How well do first-principles methods describe beta-Y2Si2O7 (C2/m)?

Poisson's ratio: calculated: r²SCAN+rVV10 0.319; GGA-PBE 0.311; PET-OMAD-S (machine-learned potential) 0.315; GGA-PBEsol 0.319; r2SCAN meta-GGA 0.316; CHGNet 0.3.0 (machine-learned potential) 0.334; MACE-MPA-0 (machine-learned potential) 0.31 | measured: 0.32
Volume: calculated: rev-vdW-DF2 13.12 Å³/atom; SevenNet-0+D3(BJ) (machine-learned potential) 13.21 Å³/atom; MACE-MPA-0 (machine-learned potential) 13.45 Å³/atom; mBEEF 13.08 Å³/atom; r²SCAN+D3(BJ)-ATM 12.96 Å³/atom; GGA-PBEsol 12.96 Å³/atom; r²SCAN+rVV10 12.94 Å³/atom; DFT-LDA 12.61 Å³/atom; CHGNet 0.3.0 (machine-learned potential) 13.43 Å³/atom; r2SCAN meta-GGA 13.04 Å³/atom; GGA-PBE 13.33 Å³/atom; HSE06 hybrid DFT 13.01 Å³/atom; AM05 12.98 Å³/atom; PBE0 13.01 Å³/atom | measured: 12.91 Å³/atom (100 K, diffraction)
Thermal expansion at 300 K: calculated: PET-OMAD-S (machine-learned potential) 1.432 10⁻⁶/K; r2SCAN meta-GGA 1.267 10⁻⁶/K; first-order quasi-harmonic phonons in HSE06 (with r²SCAN's k-mesh correction) 2.1 10⁻⁶/K; r²SCAN, quasi-harmonic to first order 1.7 10⁻⁶/K; fully quasi-harmonic phonons in HSE06 (with r²SCAN's k-mesh correction) 2.1 10⁻⁶/K; GGA-PBEsol 1.108 10⁻⁶/K | measured: 3.88 10⁻⁶/K (β, ceramic, 298 to 1373 K)
Lattice thermal conductivity at 300 K: calculated: Boltzmann equation in r²SCAN 8.3 W/(m K); Boltzmann equation in the hybrid HSE06, by the Boltzmann equation in HSE06 9.41 W/(m K); Boltzmann equation in the hybrid HSE06 9.36 W/(m K); Boltzmann equation in PET-MAD, on a structure that the potential relaxed and DFT didn't, by the Boltzmann equation in a learned potential 8.53 W/(m K); PET-MAD-S 1.6 (machine-learned potential) 9.545 W/(m K); r2SCAN meta-GGA 8.5 W/(m K); GGA-PBEsol 8.172 W/(m K) | measured: 6.3 W/(m K) (thermal conductivity, polycrystal, 295 K, steady-state thermoreflectance); 6.5 W/(m K) (thermal conductivity, polycrystal, 295 K, TDTR on single grains); 5.4 W/(m K) (thermal conductivity, 295 K)
Density: calculated: GGA-PBEsol 4.03 g/cm³; r²SCAN+rVV10 4.04 g/cm³; GGA-PBE 3.919 g/cm³; r2SCAN meta-GGA 4.01 g/cm³; DFT-LDA 4.14 g/cm³; PBE0 4.02 g/cm³; r²SCAN0 4.06 g/cm³; derived from the RPA on the volume (on r²SCAN's orbitals) 4.01 g/cm³; HSE06 hybrid DFT 4.01 g/cm³ | measured: 4.02 g/cm³ (β, theoretical (X-ray) density); 4.05 g/cm³ (keiviite, monoclinic, thortveitite group)
Young's modulus: calculated: MACE-MPA-0 (machine-learned potential) 151 GPa; PET-OMAD-S (machine-learned potential) 156 GPa; CHGNet 0.3.0 (machine-learned potential) 134.8 GPa; r²SCAN+rVV10 162 GPa; GGA-PBE 156.8 GPa; r2SCAN meta-GGA 164 GPa; GGA-PBEsol 157 GPa | measured: 188 GPa (beta (type C), ceramic, 300 K, nanoindentation); 170 GPa
Shear modulus: calculated: GGA-PBE 59.81 GPa; GGA-PBEsol 59.49 GPa; r²SCAN+rVV10 61 GPa; r2SCAN meta-GGA 62.4 GPa; CHGNet 0.3.0 (machine-learned potential) 50.51 GPa; MACE-MPA-0 (machine-learned potential) 57.62 GPa; PET-OMAD-S (machine-learned potential) 59.31 GPa | measured: 65 GPa